DFT results

According to PBE, Au4SnSb (gold tin antimonide) (R3, rhombohedral) has a volume of 21.2 Å³ per atom. At the PET-OMat-S (machine-learned potential) level, alpha-CsCl (+1.5% biaxial strain in the (001) plane, other dimensions held) (remark: without LO-TO splitting) shows a highest zone-center phonon of 66 cm⁻¹. Experiment gives CsCl (Pm-3m) a highest zone-centre phonon of 101 cm⁻¹ (film, far-infrared transmission). At the PBE level, BaAg2ZrTe4 (barium silver zirconium telluride) (Cmm2, orthorhombic) (+1% uniaxial strain along [010], other dimensions held) shows a hole mass (harmonic mean over directions) of 0.586 m_e, an energy relative to the unstrained cell of 0.529 meV/atom and a uniaxial stress, positive in tension of 0.550 GPa. According to WC, ordered Ta0.5Nb0.5 (Cmmm, orthorhombic) (on the lattice of TaMo) has a density of states within about 0.2 eV of the Fermi level of 1.286 states/eV per atom and a mean Fermi velocity of 5.725 10⁵ m/s.